According to vdW-DF2, Gd4GaSbS9 (Aea2, #41) has a calculated minimum direct band gap of 1.15 eV. When it is measured, the band gap is 2.41 eV (orthorhombic). At the PBE0 level, Bi2O2Se (I4/mmm) (on the r2SCAN structure) shows a calculated minimum direct band gap of 2.76 eV. At the CAM-B3LYP level, Fe2BP3O12 (P6_3/m, #176) (geometry optimized at the r²SCAN+U level) shows a calculated minimum direct band gap of 7.35 eV. At the HSE06+D3 level, tetrahydroxydiborane (P2_1/c, #14) shows a calculated minimum direct band gap of 6.27 eV. According to r2SCANh, Na3As-type trisodium antimonide has a calculated minimum direct band gap of 1.34 eV. Experimentally, it has a band gap of 1.1 eV (hexagonal, n-type photocathode). According to r2SCAN+U, Magnéli phase tetratitanium heptaoxide has a calculated minimum direct band gap of 0.66 eV. At the r2SCAN0 level, Cs2Ag2TiS4 (P4_2/mcm, #132) (structure relaxed with r2SCAN+rVV10) shows a calculated minimum direct band gap of 3.78 eV. At the CAM-B3LYP level, K2CuIn3Se6 (C2/c, #15) (structure relaxed with r2SCAN+rVV10) shows a calculated minimum direct band gap of 4.38 eV. At the B3LYP level, DyVO4 (I41/amd) (remark: 4f levels left out) shows a calculated minimum direct band gap of 4.78 eV. When it is measured, the optical gap is 3.72 eV (roughly, at an unstated temperature, by diffuse reflectance, on a polycrystal). According to OFR2, β-beryllium diiodide has a calculated minimum direct band gap of 4.15 eV. At the revPBE level, Tm2CdS4 (Fd-3m, #227) (remark: 4f levels left out) shows a calculated minimum direct band gap of 1.26 eV. In experiments on Tm2CdS4 (Fd-3m), the band gap is 2.4 eV (spinel). According to r2SCAN0, α-anhydrous sodium tetraborate has a calculated minimum direct band gap of 7.56 eV. At the LC-ωPBE level, CsPbI2Br (Pnma) (on the r2SCAN+rVV10 structure) shows a calculated minimum direct band gap of 6.44 eV. At the mBJ level, BiVO2(SeO3)2 (P2_1/c, #14) (r2SCAN-optimized structure) shows a calculated minimum direct band gap of 2.87 eV. According to DD-r2SCANH with spin-orbit coupling, LiZnP (F-43m) (on the r2SCAN structure) has a calculated minimum direct band gap of 2.77 eV. According to HSEsol, jamesonite (Pb4FeSb6S14) has a calculated minimum direct band gap of 1.82 eV. At the DFT-HSE06 level, HgCl (I4/mmm) shows a calculated minimum direct band gap of 4.37 eV. At the r2SCAN0 level, Zn2In2S5 (R3m) shows a calculated minimum direct band gap of 1.66 eV. In the lab, Zn2In2S5 (R3m) shows a band gap of 2.7 eV (IIIa, 300 K, direct, E perpendicular to c, absorption). At the DFT-HSE06 level, CsTa3O6(SeO3)2 (P-3m1, #164) shows a calculated minimum direct band gap of 4.17 eV. At the GLLB-SC level, cubic trisilicon tetranitride (r2SCAN-optimized structure) shows a calculated minimum direct band gap of 5.92 eV. Experimentally, it has a band gap of 5.05 eV (γ, spinel). At the r2SCAN0 level, Cs2CuNbSe4 (Fddd, #70) shows a calculated minimum direct band gap of 3.82 eV. At the mBJ level, RbAg2SbS4 (P3_221, #154) (structure relaxed with r2SCAN+rVV10) shows a calculated minimum direct band gap of 1.60 eV. According to revPBE, K2AgVS4 (Fddd, #70) has a calculated minimum direct band gap of 1.45 eV. According to HSE06 with spin-orbit coupling, ferroelectric lithium metatantalate (r2SCAN-optimized structure) has a calculated minimum direct band gap of 5.33 eV. Experiment gives it a smallest direct gap of 4.9 eV (298 K). According to DFT (LDA), anosovite-type tritantalum pentanitride has a calculated minimum direct band gap of 1.38 eV. According to r2SCANh, Ba5In4Te4S7 (Imm2, #44) (structure relaxed with r2SCAN+rVV10) has a calculated minimum direct band gap of 2.19 eV. Measurements on it find a band gap of 2.13 eV (optical absorption edge). According to optB88-vdW, AlBr3 (P21/c) has a calculated minimum direct band gap of 3.74 eV. According to r2SCAN0, hexagonal lanthanum oxysulphide (P-3m1, #164) has a calculated minimum direct band gap of 5.32 eV. According to PBE0, CaPtO3 (Cmcm) has a calculated minimum direct band gap of 4.04 eV. According to QSGW, dithallium tritelluride (Cc, #9) (structure relaxed with r2SCAN+rVV10) has a calculated minimum direct band gap of 1.25 eV. In experiments on Tl2Te3 (C2/c), the band gap is 0.7 eV (single crystal, conductivity and Hall effect). According to DFT-HSE06, orthorhombic lanthanum indium oxide (Pnma, #62) has a calculated minimum direct band gap of 4.34 eV. According to DFT-HSE06, antifluorite disodium telluride (structure relaxed with r2SCAN+rVV10) has a calculated minimum direct band gap of 2.93 eV.